Task: estimate the r2SCAN meta-GGA result for BaZnSi (space group P4/nmm).
Answer: net magnetic moment 0.00 μB/atom

Q: What does r2SCAN meta-GGA give for Zr3CoSi3 (space group Pnma)?
A: The mean energy of a set of vacancies is 2.10 eV.

Task: estimate the r2SCAN+rVV10 result for the (101) surface of CuMg3AlTe5 (space group P21).
Answer: ionization energy 5.34 eV

Q: What does r2SCAN meta-GGA give for Zr3Pt2CuInSn2 (space group Imm2)?
A: The formation energy is -0.87 eV/atom.

Q: What does r2SCAN+rVV10 give for chalcopyrite InAlAs2 (space group I-42d)?
A: The bulk modulus is 69 GPa.

Task: estimate the r2SCAN meta-GGA result for Li2Ti4N5 (space group P-3m1).
Answer: density 4.56 g/cm³, energy above competing phases 25 meV/atom, cohesive energy 5.78 eV/atom and states at Fermi level 0.30 per eV per atom

Q: What does HSE06 hybrid DFT give for SnGe9 (space group I-4)?
A: The calculated least direct gap is 0.62 eV and the calculated band gap with spin-orbit coupling is 0.50 eV.
Experiment gives Ge0.9Sn0.1 (alloy, Fd-3m) a smallest direct gap of 0.53 eV (film, 59 nm, 82 K, photovoltage spectroscopy).

Q: What does r2SCAN meta-GGA give for the (110) surface of Fe6CuAlC (space group F-43m)?
A: The surface energy is 2.40 J/m2.

Q: What does r2SCAN meta-GGA give for NaZnIn2(PO4)3 (space group C2/c)?
A: The volume is 12.1 Å³/atom.

Task: estimate the r2SCAN meta-GGA result for alpha-Lu2Si2O7.
Answer: density 6.78 g/cm³ and cohesive energy 6.90 eV/atom
In the lab, Lu2Si2O7 (thortveitite type, monoclinic, C2/m) shows a density of 6.23 g/cm³.

Task: estimate the r2SCAN meta-GGA result for the (001) surface of RaTe3O9 (space group P21/m).
Answer: semilocal ionisation energy 5.75 eV and semilocal electron affinity 3.34 eV

Q: What does r2SCAN+rVV10 give for Mg10(CN2)9BrCl (space group P2/m)?
A: The volume is 11.7 Å³/atom.

Q: What does r2SCAN+rVV10, against HSE06's band edges give for an interstitial H atom in BeSiAs2 (space group Pna21)?
A: The defect's donor level, below the conduction-band bottom is 1.00 eV, the defect's acceptor level, above the valence-band top is 0.54 eV, the defect's deepest level, from the nearer band edge is 0.54 eV and the formation energy of interstitial H⁺ at the valence-band top is 1.52 eV.

Q: What does r2SCAN meta-GGA give for the (01-12) surface of Ba2Pt3Ag8Cd6 (space group R-3m)?
A: The work function is 3.72 eV.

Q: What does an independent-particle absorption spectrum (r2SCAN, shifted to HSE06's gap) give for Na3GaSiO5 (space group Pna21) (gap: HSE06, wavelength: 589, thickness: 500)?
A: The calculated height of the onset of absorption above the band gap is 0.19 eV, the refractive index at 589 nm is 1.60 and the birefringence at 589 nm is 0.017.

Task: estimate the derived from a search for surface states (r2SCAN) result for CdRe2O8 (space group Pa-3).
Answer: share of the crystal's semilocal gap that the face keeps 86 %